First-principles data

At the r2SCAN+rVV10 level, BeZnTe₂ [Pca2₁, No. 29] shows an enthalpy of formation of -0.49 eV/atom.
At the HSE06+D3 level, Cu₂OsTi₈Te [P3m1, No. 156] shows an enthalpy of formation of -0.24 eV/atom.
According to r2SCAN meta-GGA, CrB₂ [R-3m, No. 166] has a V/N of 7.8 Å³ per atom. In experiments on CrB2 (P6/mmm), the volume is 7.82 Å³/atom (diffraction).
At the r2SCANh level, SnHgSr [P6₃mc, No. 186] shows an enthalpy of formation of -0.65 eV/atom.
At the HSE06 with spin-orbit coupling level, LiTl2CuSiTe4 [C222] shows a minimum direct gap minus fundamental gap from HSE06 with spin-orbit coupling of 0.02 eV and a HSE06 band gap reduction due to spin-orbit coupling of 0.38 eV.
At the r2SCAN meta-GGA level, Sn₂C [P-3m1, No. 164] (remark: the magnetic order is undecided) shows a magnetic moment per atom of 0.02 μB per atom.
At the r2SCAN meta-GGA level, V₃BaNS₄ [Pmmn, No. 59] shows a maximum local magnetic moment of 1.59 μB, a magnetization of 0.00 T and a magnetic energy difference ΔE = E_other − E_FM (lowest-energy other order) of -34 meV per magnetic atom.
At the r2SCAN meta-GGA level, ScCoAsTe [P3m1] shows a modulus of rigidity of 32 GPa and a Young's modulus of elasticity of 82 GPa.